Simulation summary

## ordered Mg₀.₂₅Cd₀.₂₅Zn₀.₅O (space group R3m), +3% isotropic strain within the (112̄0) plane
SCAN results
calculated bandgap: 0.60 eV

## Zr₄Pt₂NiPd (space group P1), ordering with P1 symmetry, 56% of pairs unlike
PET-OMat-S (machine-learned potential) results
cell volume per atom: 18.6 Å^3/atom

## C₁₄H₁₀N₄O₄ (space group P1̄)
r2SCAN+D3(BJ) results
cell volume per atom: 10.1 Å^3/atom
experiment: volume = 10.53 Å³/atom (298 K, diffraction)

## Nb₂RhCo₃ (space group R3̄m)
PBEsol results
cell volume per atom: 13.0 Å^3/atom

## Sr3In3Ge2TaO14 (space group P321)
r2SCAN results
enthalpy of formation: -2.46 eV atom⁻¹

## In₆P₃AsSb₂ (space group P3m1)
r2SCAN results
cell volume per atom: 29.2 Å^3/atom

## Hf2TiS4Se2 (space group Cm)
rev-vdW-DF2 results
average of the 6 shortest interatomic distances from the Ti site: 2.477 Å

## C₂F₆O (space group P2₁/m)
rev-vdW-DF2 results
crystal density: 2.327 g/cc
nearest-neighbor distance averaged over all atoms: 1.369 Å
lattice parameter a: 5.618 Å
b-axis lattice constant: 7.596 Å
c-axis lattice parameter: 5.828 Å
cell angle beta (conventional cell): 117.9 degrees

## W2V2S5Te3 (space group Pm), -2.25% biaxial strain in the (100) plane, other dimensions held
r2SCAN+D3(BJ) results
D(E) averaged from about 0.4 eV below to about 0.4 eV above E_F: 0.510 states/eV per atom
E_strained − E_unstrained: 7.855 meV per atom
mean in-plane normal stress in the tension-positive convention: -2.776 GPa

## VBr₃ (space group C2/m), magnetic ordering: ferromagnetic
r2SCAN+D3(BJ) results
enthalpy of formation: -1.35 eV atom⁻¹
experiment: VBr3 (R-3): formation enthalpy = -446 kJ/mol, or -1.156 eV/atom (298.15 K)

## Si₄CSn₃ (space group Cm), external pressure of 1 GPa
PBEsol results
cell volume per atom: 21.1 Å^3/atom

## Cu₂InBTe₄ (space group I4̄)
TASK results
hole effective mass (harmonic mean over directions): 0.241 m_0